Simulation summary

- CSi2O6 (space group C2): LAK calculated band gap 7.1 eV
- Al2CuCo (space group P4/mmm), at 8 GPa: WC density of states within about 0.2 eV of the Fermi level 0.427 states/eV per atom, mean Fermi velocity 5.141 10⁵ m/s, spin polarisation near the Fermi level 2.68 %, largest spin moment on one atom 0.373 μB
- SnGe2SiO8 (space group Cmmm): MACE-MPA-0 (machine-learned potential) lowest optical phonon at the zone centre (negative if imaginary) 160.8 cm⁻¹
- Sn2Ge3Se5 (space group C2/m), -2% biaxial strain in the (001) plane: PBEsol longest distance from Sn to its first shell of neighbours 2.944 Å, strain normal to the (001) plane 1.459 %
- NiPd2PtSi4 (space group Pm): PBE volume 14 Å³/atom
- ReO3 (space group P6322): PBEsol (remark: without LO-TO splitting) highest zone-center phonon 916 cm-1
- ordered Ta0.5Nb0.5P (space group Imm2), +3% biaxial strain in the (100) plane, other dimensions held: PBEsol mean distance to the nearest neighbour 2.565 Å, shortest distance from P to its first shell of neighbours 2.560 Å, longest distance from P to its first shell of neighbours 2.572 Å
- rutile SnO2 (space group P42/mnm), at 8 GPa: PBEsol+D3(BJ) calculated band gap 1.1 eV [measured: SnO2 (rutile, P42/mnm) at ambient pressure: band gap 3.5 eV]
- cristobalite-type BAsO4: LDA volume 11 Å³/atom [measured: volume 11.26 Å³/atom (diffraction)]
- Ru4LaP12 (space group Im-3): optB88-vdW (remark: doubtful) density of states within about 0.4 eV of the Fermi level 0.190 states/eV per atom
- Na2Si2O5 (space group P4/mmm): PBE electron effective mass 0.40 m_e
- Al2PtRh (space group C2/m): PBEsol lowest optical phonon at the zone centre (negative if imaginary) 115.0 cm⁻¹